Computed values

| Crystal | Space group | System | Functional | Volume [Å³/atom] | measured |
|---|---|---|---|---|---|
| BaCo₂Ga₃Al₆ | P6/mmm, #191 | - | r2SCAN meta-GGA | 17.7 | - |
| CsVH₃ | P4/mmm, #123 | - | r²SCAN+rVV10 | 16.3 | - |
| Si₂OF₆ | C2/m, #12 | - | r²SCAN+D4 | 14.2 | - |
| Na₂BaFeV₂O₈ | P-3m1, #164 | - | r²SCAN+U | 13.7 | volume = 13.65 Å³/atom (293 K, diffraction) |
| calcium magnesium silicide | Pnma, #62 | - | DFT (PBE) | 22.9 | volume = 22.68 Å³/atom (100 K, diffraction) |
| KMnCrF₆ | F-43m, #216 | - | r²SCAN+U | 14.4 | - |
| LaBiAl2O6 | Pc | - | r2SCAN meta-GGA | 11.0 | - |
| Li₃Ga₃Se₄S₂ | C2, #5 | - | DFT (PBE) | 22.7 | - |
| Zr₂NiP | P2₁/m, #11 | - | r2SCAN meta-GGA | 17.7 | - |
| TiNiSi-type MnNiSi | - | - | r2SCAN meta-GGA | 12.0 | - |
| Tm₂TeO₆ | R-3, #148 | treated as non-magnetic | r²SCAN+rVV10 | 15.7 | - |
| ordered W₀.₅Mo₀.₅Br₃ | P-31m, #162 | - | r²SCAN+U+rVV10 | 29.8 | - |